tetragonal TaAl (space group P4/mmm, tetragonal) | DFT (r2SCAN) | volume: 16.6 Å³ per atom
cubic perovskite LaCrO3, in the LaVO3 lattice | AM05 | net moment: 0.60 μB per atom
trigonal Rb2LiRhF6 (space group P-3m1, trigonal) | PET-MAD-S 1.6 (machine-learned potential) | lowest optical phonon at the zone centre (negative if imaginary): 37.24 cm⁻¹
Pt2Al3 (space group P-3m1) | DFT-PBE | volume: 16.3 Å³ per atom
trigonal ordered CdS0.875Se0.125 (space group P3m1, trigonal), under uniaxial strain of +4.5% in the [1-100] direction, other dimensions fixed | PBEsol+D3(BJ) | energy relative to the unstrained cell: 13.37 meV/atom | uniaxial stress, positive in tension: 3.759 GPa
orthorhombic PtIrGeSi (space group Pmn21, orthorhombic) | DFT-PBEsol | density of states within about 0.2 eV of the Fermi level: 0.152 states/eV per atom
cubic CoZrF6 (space group Fm-3m, cubic), in the CrZrF6 lattice | DFT-PBE | density of states within about 0.2 eV of the Fermi level: 0.918 states/eV per atom | spin polarisation near the Fermi level: -100 % | largest spin moment on one atom: 2.725 μB
monoclinic ordered Ta0.4Nb0.6C (space group C2/m, monoclinic) | MACE-MPA-0 (machine-learned potential) | volume: 11.3 Å³ per atom
2H-AgInO2 (space group P63/mmc), -3% biaxial strain in the (0001) plane, other dimensions held | DFT-PBE (remark: doubtful) | hole mass (harmonic mean over directions): 1.099 m_e
rhombohedral ordered Al1.5Ga0.5O3 (space group R3, rhombohedral) | PW91 (remark: doubtful: it includes the strain energy of another functional's geometry) | energy of formation: -2.74 eV per atom
tetragonal TaNb2W4Al (space group P4/mmm, tetragonal) | DFT-PBE (remark: without LO-TO splitting) | top optical phonon: 283 cm⁻¹
trigonal Pb2Cd4Se3Te3 (space group P3m1, trigonal) | DFT-PBEsol | energy of formation: -0.35 eV per atom
cubic HfZrNiAl (space group F-43m, cubic) | PET-OMat-S (machine-learned potential) | volume: 17.5 Å³ per atom
rhombohedral K2TaNbO6 (space group R3m, rhombohedral) | DFT-PBE (remark: doubtful) | hole mass (harmonic mean over directions): 1.677 m_e
LiCuBr2, sheet, uniaxial ΔL/L0 = +1% along the in-plane direction orthogonal to a shortest lattice vector | MACE-MPA-0 (machine-learned potential) | energy relative to the unstrained cell: 0.231 meV/atom | uniaxial stress, positive in tension: 0.165 N/m
monoclinic Li2MnO2F (space group Cc, monoclinic) | DFT-PBEsol | net moment: 0.67 μB per atom
alpha-Si3N4, -1% equibiaxial strain in (10-10) | DFT-PBEsol (remark: without LO-TO splitting) | top optical phonon: 1031 cm⁻¹ [lab value: unstrained Si3N4 (P31c): highest zone-centre phonon = 1034 cm⁻¹ (powder, Raman spectroscopy at room temperature)]
rhombohedral La4Y2O9 (space group R3, rhombohedral), +1% equibiaxial strain in (0001) | B3LYP+D3(BJ)-ATM | calculated smallest direct gap: 5.933 eV
BaSc2Si2 (space group P4mm) | GW (G₀W₀@PBE) | calculated smallest direct gap: 1.333 eV
tetragonal NaAsTe2 (space group P4/mbm, tetragonal) | DFT-PBEsol | density of states within about 0.2 eV of the Fermi level: 0.785 states/eV per atom
trigonal CrMoN2 (space group P-3m1, trigonal), ordered P-3m1 structure with 62% unlike-atom pairs | MACE-MPA-0 (machine-learned potential) (remark: doubtful: the cells may differ in a second way, such as a distortion that only some of them made, so their differences needn't come from the stated change) | volume: 9.2 Å³ per atom
TaMoS2Se2, sheet | PW91 (remark: doubtful: it includes the strain energy of another functional's geometry) | energy of formation: -0.86 eV per atom
hexagonal BaZrS3 (space group P63/mmc, hexagonal) | DFT-PBEsol | lowest optical phonon at the zone centre (negative if imaginary): -31.11 cm⁻¹
SnSi2O6 (space group C2) | DFT (r2SCAN) | calculated band gap: 3.81 eV
tetragonal Mn2Co5Ni (space group P4/mmm, tetragonal) | DFT-PBEsol (remark: doubtful) | density of states within about 0.2 eV of the Fermi level: 1.504 states/eV per atom | spin polarisation near the Fermi level: -14.92 % | largest spin moment on one atom: 1.410 μB
monoclinic CaTeO3 (space group P21/m, monoclinic) | DFT-PBEsol | mean distance from the Ca site to its 7 nearest neighbours: 2.530 Å
SnSiP2 (space group R3m) | rev-vdW-DF2 (remark: doubtful) | hole mass (harmonic mean over directions): 0.418 m_e
rhombohedral NaNbO3 (space group R3m, rhombohedral), +0.8% strain applied along the [0001] axis | DFT-PBEsol | mean electron mass: 0.82 electron masses
cubic Ag2HgSi (space group F-43m, cubic) | revPBE | volume: 19.5 Å³ per atom
cubic perovskite CsCdF3 (space group Pm-3m, cubic), +2% strain applied along the [110] axis | DFT-PBE | energy relative to the unstrained cell: 1.377 meV/atom | uniaxial stress, positive in tension: 1.170 GPa
cubic ordered Mg0.75Zn0.25O (space group Pm-3m, cubic), applied [001]–[110] shear of +2.25% | HSEsol | calculated smallest direct gap: 5.075 eV
InS (space group P63/mmc) | r2SCAN+D3(BJ) | density: 4.609 g/cm³ | mean distance to the nearest neighbour: 2.520 Å | lattice constant a: 3.870 Å | lattice constant c: 16.32 Å | mean distance from the S site to its 3 nearest neighbours: 2.520 Å [lab value: InS (Pnnm): density = 5.18 g/cm³]